rock salt neptunium monosulfide, +2.4% biaxial strain in (001), no Poisson relaxation; SevenNet-0 (machine-learned potential); ΔE vs. the undeformed cell 15.47 meV per atom; average in-plane stress (tensile positive) 4.585 GPa
Mg-La-Zr compound Mg$_{3}$LaZr$_{2}$ [P4/mmm]; r2SCAN+rVV10; near-Fermi-level density of states (DOS, window half-width ≈ 0.2 eV) 1.034 states/eV per atom
tantalum tungsten titanium selenide Ta$_{2}$WTiSe$_{8}$ [P-6m2]; DFT-LDA (remark: doubtful: it includes the strain energy of another functional's geometry); ΔE$_{f}$ -0.78 eV per atom
GeMgSe$_{2}$ [Cmc2$_{1}$]; TM (remark: doubtful: the gap is so narrow that the bands may be inverted); m$_{e}$* 0.14 m₀
Nb$_{3}$SnS$_{5}$Se$_{3}$ [P3m1], P = 1.5 GPa; rev-vdW-DF2; near-Fermi-level density of states (DOS, window half-width ≈ 0.4 eV) 0.501 states/eV per atom
Cr-Au compound Cr$_{3}$Au$_{5}$ [Cmmm], biaxially strained by -3% in the (001) plane; PET-OMat-S (machine-learned potential) (remark: not the ground state); average volume per atom 16.8 A^3/atom
C4H10N2S4 [P21/c], at 8 GPa; r2SCAN+D3(BJ) (remark: without LO-TO splitting); highest phonon wavenumber at q = 0 (without LO–TO splitting) 3416 cm^-1
AlN [Fm-3m], -3% uniaxial strain along [110]; HSE06+BSE; 589 nm refractive index with excitonic contributions included 2.348; vs experiment: unstrained AlN (phase not stated): refractive index 2.2 (single crystal, approximate, nearly constant over 400-600 nm)
tungsten vanadium chromium nitride W$_{3}$VCrN$_{5}$ [R3m], P = 3 GPa; DFT (PBEsol) (remark: not the ground state); magnetic moment 0.28 μ_B/atom
Li2O [Pnma]; GLLB-SC; harmonic average of the effective mass of holes over crystal directions 1.612 m₀
zirconium vanadium silicide Zr$_{2}$VSi$_{2}$ [P4/mbm]; r2SCAN meta-GGA; reflectivity at 589 nm 49.65 %; index of refraction at 589 nm 3.209; optical extinction coefficient at a wavelength of 589 nm 2.789; index of refraction at 193 nm 2.323; optical extinction coefficient at a wavelength of 193 nm 2.268
zinc-blende ZnSe [F-43m]; DFT (PBEsol); ν$_{VRH}$ 0.308; polycrystalline longitudinal sound velocity 4.407 km s⁻¹; transverse sound velocity v$_{t}$ of the polycrystalline aggregate 2.321 km s⁻¹; Debye temperature from elastic wave velocities 274.0 K; vs experiment: Poisson's ratio 0.28 (zinc blende), longitudinal speed of sound 4.37 km/s, transverse speed of sound 2.46 km/s, Debye temperature 289 K (calorimetric, low-temperature heat capacity)
Au-Zn compound Au$_{8}$Zn$_{3}$ [C2/m]; DFT (PBEsol); average volume per atom 16.2 A^3/atom
Fe-Co compound Fe$_{3}$Co [Immm], biaxially strained by +3% in the (010) plane; MACE-MPA-0 (machine-learned potential); ΔE vs. the undeformed cell 24.70 meV per atom; average in-plane stress (tensile positive) 10.46 GPa
carbon disulfide [Pnma], P = 1 GPa; DD-RSH-CAM; theoretical E$_{g}$ (direct) 5.325 eV
V4Ga2GeC [P-3m1]; SevenNet-l3i5 (machine-learned potential) (remark: without LO-TO splitting); highest phonon wavenumber at q = 0 (without LO–TO splitting) 620 cm^-1
AuFeClBr$_{3}$ [P1]; N12 (remark: doubtful: it includes the strain energy of another functional's geometry); ΔE$_{f}$ -0.29 eV per atom
NbSn$_{2}$S$_{2}$Se$_{4}$ [P3m1]; BEEF-vdW; near-Fermi-level density of states (DOS, window half-width ≈ 0.2 eV) 0.631 states/eV per atom
molybdenum cobalt nickel silicide MoCoNi$_{2}$Si$_{5}$ [Imm2]; HLE17; near-Fermi-level density of states (DOS, window half-width ≈ 0.2 eV) 0.528 states/eV per atom
Ta2N [P-31m], -2.4% uniaxial strain along [1-100]; r2SCAN meta-GGA; mean lateral strain ε$_{lat}$ 0.741 %
iron copper oxide FeCuO$_{3}$ [R-3]; DFT (PBEsol); Hill shear modulus 36.02 GPa; Young's modulus (Voigt–Reuss–Hill average) 101.6 GPa; largest single-site spin moment (m$_{max}$) 1.742 μB; ν$_{VRH}$ 0.411; polycrystalline longitudinal sound velocity 6.259 km s⁻¹; transverse sound velocity v$_{t}$ of the polycrystalline aggregate 2.438 km s⁻¹
murdochite-type Mg$_{6}$MnO$_{8}$; r2SCAN meta-GGA; average volume per atom 9.7 A^3/atom
Y5NiTe4 [I4/m]; HSE06 hybrid DFT; near-Fermi-level density of states (DOS, window half-width ≈ 0.2 eV) 0.678 states/eV per atom
AlInSi2Te6 [P312]; r2SCAN+D3(BJ) (remark: doubtful: two programs disagree under rev-vdW-DF2); harmonic average of the effective mass of holes over crystal directions 0.532 m₀